MoMn2AlB4 (Pmmm) by r2SCAN meta-GGA => atomic volume 9.3 Å³/atom
C₁₈H₁₀Cl₂O₂S₂ (P1̄, No. 2), under an applied pressure of 2 GPa by r2SCAN+D4 => atomic volume 9.9 Å³/atom; vs experimental value: C18H10Cl2O2S2 (P-1) at ambient pressure: volume 11.20 Å³/atom (130 K, diffraction)
Sr2Si3O8 (C2/m) by MACE-MPA-0 (machine-learned potential) => atomic volume 11.7 Å³/atom
barium strontium indium arsenide Ba₂SrIn₂As₄ (C2/m, No. 12), +0.8% equibiaxial strain in (001) by r2SCAN meta-GGA => atomic volume 30.8 Å³/atom